Calculated properties

Task: estimate the AM05 result for TiMoPd$_{4}$ (C2/m) (remark: doubtful: it includes the strain energy of another functional's geometry).
Answer: enthalpy of formation -0.39 eV atom⁻¹

Task: estimate the DFT-PBEsol result for MgZrFeGe$_{2}$ (C2/m).
Answer: N(E) within ~0.2 eV of E$_{F}$ 0.678 states/eV per atom

Q: What does PBEsol+DMFT give for CaLaFe$_{4}$Si$_{4}$ (P4/mmm)?
A: The largest screened d-shell local moment in the paramagnetic phase is 0.355 Bohr magnetons, the largest equal-time local magnetic moment of any d shell is 1.718 Bohr magnetons and the quasiparticle mass enhancement is 1.428.

Task: estimate the r²SCAN0 result for ZnGa$_{2}$Se$_{4}$ (Fd$\bar{3}$m) (-1.5% uniaxial strain parallel to [110]).
Answer: calculated smallest direct gap 2.447 eV
Measurements on unstrained ZnGa2Se4 (defective stannite, I-42m) find a band gap of 2.32 eV (single crystal, 298 K, optical absorption).

Q: What does PET-OMat-S (machine-learned potential) give for Li$_{2}$MnSiSe$_{4}$ (I$\bar{4}$)?
A: The average volume per atom is 23.8 Å^3/atom.

Q: What does DFT-PBEsol give for orthorhombic CaZrO$_{3}$ (Pnma) (at 12 gigapascals)?
A: The calculated band-gap energy is 4.14 eV.

Task: estimate the DFT-r2SCAN result for NbTa$_{8}$ (I4/mmm).
Answer: density 15.70 g/cm3, average nearest-neighbor distance 2.859 angstrom, cell parameter a 9.925 angstrom, lattice parameter c 3.308 angstrom and mean Ta-site bond distance (CN = 8) 2.866 angstrom

Task: estimate the DFT-PBEsol result for TiFeCoIn (F$\bar{4}$3m) (fixed TiFeCoAl cell).
Answer: bulk elastic modulus 317 GPa

Task: estimate the DFT-r2SCAN result for AgCu2Al (Pm) (+1.2% uniaxial strain along [010]).
Answer: N(E) within ~0.2 eV of E$_{F}$ 0.267 states/eV per atom and uniaxial stress (tension positive) 0.677 GPa

Task: estimate the vdW-DF3-opt1 result for Hf5Mn3 (P4/mmm).
Answer: average volume per atom 16.8 Å^3/atom

Task: estimate the DFT-HSE06 result for Sr2AsBr (R-3m, No. 166).
Answer: average volume per atom 33.5 Å^3/atom

Q: What does DFT-PBEsol give for CuGePS (R3m) (remark: without LO-TO splitting)?
A: The highest optical phonon frequency at Γ is 398 1/cm.

Task: estimate the PET-OMat-S (machine-learned potential) result for SrNiPdSi (P-6m2).
Answer: frequency of the lowest Γ-point optical mode (negative values denote imaginary frequencies) 42.29 1/cm

Q: What does PET-OMat-S (machine-learned potential) give for Sc$_{4}$RhCu$_{2}$In (R$\bar{3}$m)?
A: The average volume per atom is 18.5 Å^3/atom.

Task: estimate the DFT (LDA) result for GeI$_{3}$ (R$\bar{3}$) (+3% isotropic strain within the (10$\bar{1}$0) plane).
Answer: calculated band-gap energy 1.91 eV

Task: estimate the AM05 result for Sc$_{4}$ZrFe$_{5}$ (P4/mmm) (at 6 gigapascals).
Answer: net magnetic moment μ 0.30 μB/atom